layered LiNbO<sub>2</sub> by r²SCAN -> cell volume per atom 9.5 A^3/atom; vs measured: volume = 9.66 Å³/atom (diffraction)
cubic LiSn<sub>3</sub> (F-43m, no. 216) by r2SCAN, at 300 K with vibrations -> equilibrium volume at 300 K (r2SCAN + phonons) 29.41 A^3/atom
NaCaYCdF8 (I-4m2) by r²SCAN -> theoretical density 4.38 g/cm³, decomposition energy ΔE<sub>d</sub> (compound minus competing phases) 10 meV per atom, cohesive energy per atom 4.96 eV/atom
monoclinic Li<sub>4</sub>(CN<sub>2</sub>)F<sub>2</sub> (C2/m, no. 12) by HSE06 -> high-frequency dielectric constant 2.29, lowest optical phonon frequency ω<sub>opt</sub>(Γ) 152 cm⁻¹, maximum zone-center phonon frequency with LO-TO splitting 2205 cm⁻¹
monoclinic Li<sub>2</sub>SeO<sub>4</sub>·H<sub>2</sub>O (P2<sub>1</sub>, no. 4) by r²SCAN -> theoretical density 2.60 g/cm³, decomposition energy ΔE<sub>d</sub> (compound minus competing phases) 2 meV per atom, cohesive energy per atom 3.87 eV/atom; vs measured: density = 2.56 g/cm³ (298 K)
monoclinic InGaSe<sub>2</sub>S (Cc, no. 9) by G0W0@r2SCAN -> min. E<sub>g</sub>^dir (G0W0, r2SCAN start) 2.17 eV, r2SCAN-based G0W0 direct–fundamental gap difference 0.02 eV
monoclinic FeP<sub>4</sub> (C2/c, no. 15) by PBE -> ΔH<sub>f</sub> -0.40 eV/atom
Ca2TiO4 (I4/mmm) by a calculation of effective masses (r2SCAN on HSE06's structure, without spin-orbit coupling) -> r²SCAN mean hole effective mass m<sub>h</sub>* 1.45 m0, electron density-of-states effective mass 1.87 m0, effective electron mass m<sub>n</sub>* in the direction of lowest mass 0.43 m0, CB to CB+1 separation ΔE at the CBM k-point 0.87 eV, hole DOS mass 3.07 m0, effective hole mass m<sub>h</sub>* along the direction of smallest mass 0.86 m0